| Formula | Symmetry | Case | expt. | Functional | Remark | Result |
|---|---|---|---|---|---|---|
| monoclinic Zr$_2$BiNaO$_6$ | C2/m, #12 | - | - | PBEsol | - | conduction-band effective mass 1.54 m_e |
| Ag3In2BiO6 | C2/m | - | - | MACE-MPA-0 (machine-learned potential) | - | volume 17 Å³/atom |
| L12 Ni$_3$Mn | Pm$\bar{3}$m, #221 | (111) surface, slab thickness = 8.1 Å | - | PBE | - | magnetization M 1.3 Bohr magnetons per atom |
| LiAu2 | P-3m1 | neutral Li interstitial, under +1.2% of biaxial strain in the (0001) plane ({111} on the underlying cubic axes), 27-atom cell | - | PBEsol | - | max. displacement of host atoms 0.229 angstrom |
| rhombohedral ordered GaP$_{0.2}$As$_{0.8}$ | R3m, #160 | - | - | LDA | doubtful: it includes the strain energy of another functional's geometry | heat of formation -0.3 eV atom⁻¹ |
| tetragonal NiCoFe | I4mm, #107 | (100) surface, slab thickness = 6.2 Å | - | PBE | - | magnetization M 1.8 Bohr magnetons per atom |
| tetragonal ordered ZnS$_{0.2}$Se$_{0.8}$ | I$\bar{4}$m2, #119 | - | - | Stillinger-Weber (force field) | - | elastic constant C$_{44}$ 35.42 GPa; Poisson's ratio (Voigt–Reuss–Hill average) 0.314; longitudinal wave speed c$_L$ in a polycrystal 4.672 km/s; isotropic aggregate V$_S$ 2.435 km/s; Debye characteristic temperature from elastic data 288.5 K |
| NiSi | - | slab model of the (001) surface, thickness ≈ 11 Å, Pd substituted for the outermost Ni | - | revPBE | - | mean density of states in a window of roughly ±0.2 eV centred on E$_F$ 0.359 states/eV per atom |
| GeFe2O4 | Fd-3m | - | volume 10.63 Å³/atom (diffraction) | MACE-MPA-0 (machine-learned potential) | - | volume 11 Å³/atom |
| MgO | - | (001) surface, slab thickness = 6.2 Å | surface energy 1.2 J/m² (rock-salt, (001) face) | SevenNet-0+D3(BJ) (machine-learned potential) | - | γ$_{surf}$ 1.3 J/m2 |
| zincblende CdSe | - | (110) surface, slab thickness = 11.0 Å | CdSe (wurtzite, P63mc): ionisation energy 6.62 eV ((110) face, photothreshold) | PBE | - | ionization potential (IP) 5.7 eV |
| tetragonal Cl12Cs3Pt2Rb | P-4m2 | - | - | r2SCAN | - | energy of mixing ΔE$_{mix}$ (reference states: Cs$_2$PtCl$_6$ and Rb$_2$PtCl$_6$, both in space group Fm$\bar{3}$m) 1.622 meV per atom |
| rhombohedral Sn$_2$RbKO$_3$ | R$\bar{3}$m, #166 | neutral Rb vacancy, 28-atom simulation cell, with respect to the elemental phases | - | LDA | doubtful: it includes the strain energy of another functional's geometry | ΔE$_f$ 3.3 eV |
| rhombohedral ordered Cs$_{0.5}$Rb$_{0.5}$I | R$\bar{3}$m, #166 | - | - | PBE | - | volume 56 Å³/atom |
| rhombohedral CaAlBSnO$_6$ | R3, #146 | - | - | SevenNet-0 (machine-learned potential) | doubtful: the cell is unstable against strain in DFT | compression modulus 95 GPa |
| rhombohedral ordered Ge$_{0.2}$Si$_{0.8}$C | R3m, #160 | Si-site Bi (site 2 of 4), substituted fraction x = 1/16 | - | r2SCAN | - | calculated widest band gap in the vicinity of the Fermi level 1.769 eV; calculated ε(lowest unoccupied) − ε(highest occupied) 0.000 eV |